Computed values

crystal	symmetry	system	measured	functional	remark	result
vacancy-ordered double perovskite cesium hexachlorotellurate(IV)	-	+2% biaxial strain in (001), no Poisson relaxation	-	DFT (LDA)	-	theoretical smallest direct gap 2.784 eV
Bi₃SbSe₃Te₃	Cm	+3% biaxial strain in (001), no Poisson relaxation	-	HSE06@PBE	-	theoretical band gap 0.90 eV
NiCoIn	P6₃/mmc	-	-	MACE-MPA-0 (machine-learned potential)	-	volume 14.1 Å³ per atom
Ag₁₂Sn₃Sb	Pmm2	[100] axis strained uniaxially by -4.5%	-	DFT-r2SCAN	-	longest distance from Ag to its first shell of neighbours 3.193 Å; mean transverse strain 1.892 %
MnFePtNi₉	P3m1	-	-	MACE-MPA-0 (machine-learned potential)	-	elastic constant C44 80.26 GPa
SnMgO₂	P4mm	at 2 GPa	-	PET-OMAD-S+D3(BJ) (machine-learned potential)	-	volume 14.9 Å³ per atom
TiGe₂O₆	C2	+2.25% biaxial strain in (001), no Poisson relaxation	-	DFT-PBEsol	-	theoretical band gap 4.13 eV
HfTi₂VO₈	Pmmm	-	-	DFT-PBEsol	doubtful: the average over energy may be far from the value at the Fermi level itself, and can even change the other way	density of states within about 0.4 eV of the Fermi level 0.255 states/eV per atom
elemental rubidium	Im-3m	-	shear modulus 0.91 GPa (bcc), Young's modulus 2.35 GPa (bcc, 298 K), C11 3 GPa (bcc, 298 K), C12 2.5 GPa (cubic, single crystal, 170 K), C44 1.71 GPa (cubic, single crystal, 170 K), Poisson's ratio 0.3 (bcc, 298 K)	PET-OMat-S (machine-learned potential)	-	shear modulus (Hill average) 0.54 GPa; Young's modulus (Hill average) 1.56 GPa; elastic constant C11 4.24 GPa; elastic constant C12 3.86 GPa; elastic constant C44 1.04 GPa; Poisson's ratio (Hill average) 0.435
ordered W₀.₅Mo₀.₅	Cmmm	-	-	WC	-	density of states within about 0.2 eV of the Fermi level 0.530 states/eV per atom; mean Fermi velocity 8.012 10⁵ m/s
CsCl-type cobalt monosilicide	-	-	CoSi (P213): highest zone-centre phonon 420 cm⁻¹ (single crystal, infrared reflectivity)	PET-OMat-S (machine-learned potential)	without LO-TO splitting	highest zone-center phonon frequency 265 cm⁻¹
MgAg₆Cl₈	Fm-3m	-	-	DFT-PBEsol	without LO-TO splitting	highest zone-center phonon frequency 261 cm⁻¹